Formula & Symmetry & lab value & Method & Result \\
\hline
LaY$_{3}$Sc$_{4}$O$_{12}$ & Pm & - & r2SCAN meta-GGA & E$_{hull}$ 20 meV/atom; E$_{coh}$ 7.16 eV per atom; density 5.15 g cm⁻³ \\
K$_{4}$CrO$_{4}$ & P-1 & - & r²SCAN+U & depth of the other spin channel's band edge below the valence band maximum 2.08 eV; opposite-spin CBM relative to the overall CBM 0.05 eV \\
Er5Ge3C & P63/mcm & - & r2SCAN meta-GGA & EFG tensor eigenvalue V$_{zz}$ for Ge 9.78 ×10²¹ V/m²; Ge-site field-gradient asymmetry parameter 0.20; unsigned quadrupole coupling constant (QCC) of Ge 46.3 MHz; highest nuclear quadrupole resonance frequency of germanium 7.70 MHz; EFG tensor eigenvalue V$_{zz}$ for C -1.18 ×10²¹ V/m²; C-site field-gradient asymmetry parameter 0.00 \\
CsHgIn$_{2}$Br$_{8}$ & R-3 & - & r²SCAN+rVV10 & EFG tensor eigenvalue V$_{zz}$ for Cs -2.58 ×10²¹ V/m²; Cs-site field-gradient asymmetry parameter 0.01; unsigned quadrupole coupling constant (QCC) of Cs 0.214 MHz; highest nuclear quadrupole resonance frequency of cesium 0.046 MHz; EFG tensor eigenvalue V$_{zz}$ for In -0.43 ×10²¹ V/m²; In-site field-gradient asymmetry parameter 0.14 \\
Ag$_{3}$Cl$_{4}$F & Cc & - & r²SCAN+rVV10 & net magnetic moment μ 0.0 μ_B/atom \\
NH$_{4}$TlCl$_{4}$ & I4$_{1}$/a & - & r²SCAN+rVV10 & ∂E$_{g}$/∂p -14.9 meV/GPa; calculated slope of E$_{g}$ versus the natural logarithm of volume 0.25 eV; calculated hydrostatic deformation potential of the lowest direct gap (dE/d ln V) 0.25 eV; modulus of hydrostatic compression 17.0 GPa \\
CsAlSbH & R3m & - & r²SCAN+rVV10 & DOS effective mass m$_{d}$* of the conduction band 2.3 m_e; effective density of states at the conduction band edge at room temperature 8.5e+19 per cm³; spacing of the two lowest CBs 0.65 eV; hole effective mass m$_{p}$* 0.55 m_e; valence-band density-of-states effective mass 2.2 m_e; effective DOS N$_{v}$ (T = 300 K) 7.9e+19 per cm³ \\
CsKCrO4 & P21/m & - & r2SCAN meta-GGA & volume 19 Å3/atom \\
YMgRhCu & F-43m & - & r2SCAN meta-GGA & calculated band gap 0.0 eV \\
Sr$_{2}$ZnNi$_{2}$(PO$_{4}$)$_{4}$ & P1 & - & r²SCAN+U shifted to the HSE06 gap & calculated onset–gap separation (E$_{onset}$ − E$_{gap}$) 0.07 eV; direct absorption onset at α = 10 μm⁻¹ 1.49 eV; coefficient of direct absorption for 589 nm light 16 per μm; ideal solar cell efficiency η (thickness L = 0.5 μm, direct absorption) 30.8 % \\
MgMnV(PO$_{4}$)$_{2}$F$_{2}$ & P1 & - & r²SCAN+U & bulk modulus K 80 GPa \\
CaSeO$_{3}$ & P2$_{1}$/c & - & r²SCAN+rVV10 & elastic stiffness constant C$_{11}$ 25.2 GPa; elastic stiffness constant C$_{12}$ 12.6 GPa; elastic stiffness constant C$_{13}$ 18.4 GPa; elastic stiffness constant C$_{22}$ 106 GPa; elastic stiffness constant C$_{23}$ 25.8 GPa; elastic stiffness constant C$_{33}$ 71.8 GPa \\
Ba$_{6}$PdS$_{5}$ & C2/m & - & r²SCAN+rVV10 & mean Ba Bader volume 27.9 Å3; mean Pd Bader volume 39.6 Å3; mean S Bader volume 37.3 Å3 \\
SnSe & R3m & SnSe (orthorhombic Pnma (layered, black-phosphorus-like)): hole mass = 0.2 m_e (Shubnikov-de Haas oscillations); SnSe (orthorhombic Pnma layered): hole mass = 0.16 m_e (single crystal, along c, 20 K, ARPES) & r²SCAN+rVV10 & in-plane (ab) hole effective mass 0.13 m_e; hole mass parallel to the c-axis 0.11 m_e \\
La6Mg23Te & Fm-3m & - & r2SCAN meta-GGA & heat of formation -0.2 eV per atom \\
LaNb$_{8}$O$_{14}$ & Pbam & - & r2SCAN meta-GGA & modulus of elasticity in shear 106 GPa; modulus of elasticity 271 GPa; Poisson's ratio ν 0.28; density 6.51 g cm⁻³; modulus of hydrostatic compression 200 GPa; universal anisotropic index 0.31 \\
NbMnFeSi & F-43m & - & r2SCAN meta-GGA & net magnetic moment μ 0.0 μ_B/atom \\
MgCoGa$_{4}$ & Pmma & - & r2SCAN meta-GGA & ρλ figure of merit along the worst transport axis 32.9 ×10⁻¹⁶ Ω m² \\
Rb2ZrCl4F2 & C2/m & - & r²SCAN+rVV10 & b-axis hole effective mass 2.4 m_e; hole eff. mass (16° from bc-plane normal) 2.6 m_e; m$_{h}$* (16° from c) 6.2 m_e \\
Cs$_{2}$MoO$_{2}$S$_{2}$ & P2$_{1}$/c & - & r²SCAN+rVV10 & 5p orbital population per Cs atom (occupied states) 6.0; mean energy of the filled cesium 5p states measured from the valence band edge -6.88 eV; 4d orbital population per Mo atom (occupied states) 4.1; mean energy of the filled molybdenum 4d states measured from the valence band edge -3.58 eV; 2p orbital population per O atom (occupied states) 4.7; mean energy of the filled oxygen 2p states measured from the valence band edge -2.82 eV \\
Tl$_{2}$BaPuBr$_{8}$ & P2/m & - & r²SCAN+rVV10 & abs(m$_{spin}$) on Pu (SOC) 3.93 μB \\
TiNb$_{2}$Pd$_{8}$ & C2/m & - & r2SCAN meta-GGA & avg. Im ε$_{inter}$ for λ from 800 to 2500 nm 44 \\
LiAc$_{2}$RhO$_{6}$ & C2/m & - & r2SCAN meta-GGA & 2p orbital population per O atom (occupied states) 4.8; occupied O 2p band centre relative to E$_{F}$ -2.89 eV \\
BaIn$_{2}$Sb & P4mm & - & r²SCAN+rVV10 & T$_{vis}$ of a 10 nm film 21 %; hyperbolic spectral bandwidth Δ(ħω) 0.33 eV; avg. Im ε$_{inter}$ for λ from 800 to 2500 nm 9.1 \\
La$_{4}$Cu$_{2}$N & C2/m & - & r2SCAN meta-GGA & average net Bader charge per La atom 1.09 e; average net Bader charge per Cu atom -1.28 e; average net Bader charge per N atom -1.81 e \\
Cs$_{2}$As$_{2}$OF$_{10}$ & P2$_{1}$/m & - & r2SCAN meta-GGA & heat of formation -2.6 eV per atom \\
NaTb(SO4)2·H2O & P3121 & - & r²SCAN shifted to the HSE06 gap & ordinary index n$_{o}$ at 589 nm (E ⊥ c) 1.61; index of refraction for c-polarized light (589 nm) 1.65 \\
Mg$_{2}$Co$_{5}$InB$_{2}$ & P4/mbm & - & r2SCAN meta-GGA & mean Mg Bader volume 5.2 Å3; mean Co Bader volume 14.0 Å3; mean In Bader volume 17.1 Å3; mean B Bader volume 8.7 Å3 \\
Sc$_{2}$Ru$_{12}$Si$_{7}$ & P-6 & - & r2SCAN meta-GGA & 3d orbital population per Sc atom (occupied states) 1.7; occupied Sc 3d band centre relative to E$_{F}$ -1.95 eV; 4d orbital population per Ru atom (occupied states) 7.4; occupied Ru 4d band centre relative to E$_{F}$ -2.62 eV; 3p orbital population per Si atom (occupied states) 2.7; occupied Si 3p band centre relative to E$_{F}$ -3.96 eV \\
CuCd$_{2}$Cl$_{6}$ & C2/m & - & r²SCAN+rVV10 & heat of formation -1.2 eV per atom \\
CaRu2GeN & Cmcm & - & r2SCAN meta-GGA & ω$_{p}$ 3.56 eV; root-mean-square Fermi velocity 3.79 ×10⁵ m/s; ρλ 15.7 ×10⁻¹⁶ Ω m²; smallest principal plasma frequency 3.29 eV; ħω_p (max) 3.91 eV; ρ$_{0λ}$ along the best axis 12.8 ×10⁻¹⁶ Ω m² \\
Pd$_{2}$Si & R-3m & - & r2SCAN meta-GGA & Pd 4d partial density of states at the Fermi level per eV per Pd atom 0.13; Si 3p partial density of states at the Fermi level per eV per Si atom 0.25 \\